First-principles data

1. cubic CaCu₃Co₄O₁₂ (No. 204): DFT (r2SCAN) bulk modulus 231 GPa
2. monoclinic WO(SO₄)₂ (No. 14): DFT (r2SCAN) bulk modulus 8 GPa
3. monoclinic PtGeSb (No. 10): DFT (r2SCAN) volume 21 Å³/atom
4. rhombohedral LaSiTe₃ (No. 148): r2SCAN+rVV10 magnetic moment 0.0 μB/atom
5. monoclinic GaZr₆N₃ (No. 11): DFT (LDA) theoretical band gap 0.0 eV
6. tetragonal RaCd₂V₂O₈ (No. 142): r2SCAN+U density 5.91 g/cm³, energy above competing phases -20 meV/atom
7. rhombohedral HgGa₄Sb₄Te (No. 160), (112̄0) surface plane: r2SCAN+rVV10 semilocal electron affinity 4.20 eV, semilocal ionisation energy 4.61 eV
8. tetragonal Fe₅Si₂B (No. 140): DFT (r2SCAN) largest atomic moment 2.36 μB, magnetisation 0.00 T, size of the spin polarisation at Fermi level 0.00 %, lead of parallel spins over the best other order -5 meV per magnetic atom
9. rhombohedral CdAlSbTe (No. 160), (112̄0) surface plane: the study of adsorption in HSE06 (starting from r2SCAN's structures) adsorption energy of H by HSE06 0.39 eV
10. orthorhombic BaSBr (No. 71): DFT (r2SCAN) formation energy -2.1 eV/atom
11. monoclinic Na₃BN₂ (No. 14): G0W0@r2SCAN theoretical least direct gap by G0W0 with spin-orbit coupling 4.20 eV, theoretical excess of the least direct gap over the band gap by G0W0 with spin-orbit coupling 0.17 eV
12. triclinic Ag₁₈Bi₅WSe₁₈ (No. 1): r2SCAN+rVV10 largest atomic moment 0.69 μB, magnetisation 0.01 T
13. tetragonal YPt₅As (No. 123): DFT (r2SCAN) bulk modulus 192 GPa
14. orthorhombic Ba₂CdTe₃ (No. 62), neutral Te vacancy defect (VTe): r2SCAN+rVV10 change of the net moment by a vacancy 0.00 μB
15. monoclinic Cu₂CdGeTe₂Se₂ (No. 5): hybrid DFT (HSE06) theoretical band gap 0.8 eV
16. tetragonal SrWO₄ (No. 125), ion: H, by: interstitial, directions: 1: a search for hops corrected in HSE06 (with a learned potential, which alone relaxed some or all structures) migration barrier for interstitial H along the easiest path, by HSE06 0.683 eV
17. Bi2Os2O7 (Fd-3m), (111) surface: DFT-PBEsol surface energy 1.1 J/m2
18. perovskite CaTcO₃, neutral O vacancy defect (VO), oxygen-rich environment: DFT (r2SCAN) formation energy 4.9 eV
19. rock-salt PbSe (No. 225): r2SCAN+rVV10 volume 29 Å³/atom [experiment: volume = 28.67 Å³/atom (298 K, diffraction)]
20. HfZr3O (R3): DFT (r2SCAN) volume 19 Å³/atom
21. tetragonal Rb₂HgSnTe₄ (No. 121), (110) surface plane: DFT (r2SCAN) surface energy 0.2 J/m2
22. monoclinic Ag₂Ga₂Se₃S (No. 5): r2SCAN+rVV10 density 5.55 g/cm³, energy above competing phases 1 meV/atom, cohesive energy 3.49 eV/atom
23. monoclinic K₂Dy₄Cu₄S₉ (No. 12): r2SCAN+rVV10 formation energy -1.7 eV/atom
24. orthorhombic Nb₄GaB (No. 63), (010) surface plane: DFT (r2SCAN) surface energy 2.1 J/m2
25. tetragonal Fe₅Ni₄ (No. 139), (107) surface plane: DFT (r2SCAN) surface energy 2.4 J/m2
26. Han purple (BaCuSi₂O₆) (No. 142): DFT (r2SCAN) bulk modulus 88 GPa
27. monoclinic LaMo₅O₈ (No. 14), (011) surface plane: DFT (r2SCAN) (remark: on (011), next to La, Mo and O) energy of H2's fragments side by side in r2SCAN -0.78 eV
28. GaSiO3 (P21): r2SCAN+rVV10, averaged at 300 K mean hole mass 4.36 mₑ
29. Hf4InN2 (Cmcm): hybrid DFT (HSE06) theoretical band gap 0.0 eV
30. tetragonal ZrTiIr (No. 107): DFT (r2SCAN) formation energy -0.7 eV/atom
31. monoclinic Sb₃AsTe₆ (No. 11): the study of doping limits (r2SCAN+rVV10, against HSE06's band edges) p-type doping limit above the valence-band top -0.11 eV
32. MgHg2Se3 (Imm2), interstitial Cl: r2SCAN+rVV10 (remark: may include the filling of a band, with the framework broken) binding energy of one added Cl atom -0.13 eV